Zn6SSe3Te2 (space group P3m1); PET-OMat-S (machine-learned potential) (remark: without LO-TO splitting); highest phonon wavenumber at q = 0 (without LO–TO splitting): 297 1/cm
BaSrHf2O6 (space group Fm-3m); PBE (remark: without LO-TO splitting); highest phonon wavenumber at q = 0 (without LO–TO splitting): 819 1/cm
GaAl2P3 (space group I-4m2); PBEsol (remark: without LO-TO splitting); highest phonon wavenumber at q = 0 (without LO–TO splitting): 448 1/cm
α-CsCl (space group Pm-3m), +1.5% biaxial strain in the (111) plane, other dimensions held; PBEsol (remark: without LO-TO splitting); highest phonon wavenumber at q = 0 (without LO–TO splitting): 91 1/cm [measured: CsCl (Pm-3m): highest zone-centre phonon 101 cm⁻¹ (film, far-infrared transmission)]